crystal; space group; functional; cell volume per atom [Å³ per atom]; observed
Au; Im-3m; DFT-PBE; 18.0; Au (Fm-3m): volume 16.88 Å³/atom (293 K, diffraction)